TmVO4 (I41/amd), +2% uniaxial strain along [110] by r²SCAN => largest atomic spin magnetic moment 1.912 μB
barium aluminum silicide Ba3Al2Si2 (Immm, orthorhombic), ε_biax = -0.5% in the (001) plane by PET-OMAD-S (machine-learned potential) => mean atomic volume 30 A^3/atom; vs lab value: unstrained Ba3Al2Si2 (Immm): volume = 29.86 Å³/atom (diffraction)